- perite (PbBiO$_{2}$Cl): PBEsol lattice constant a 5.614 Å, lattice constant b 12.264 Å, lattice constant c 5.567 Å; vs experiment: a = 5.627, b = 12.425, c = 5.575 Å (diffraction, on the paper's own axes)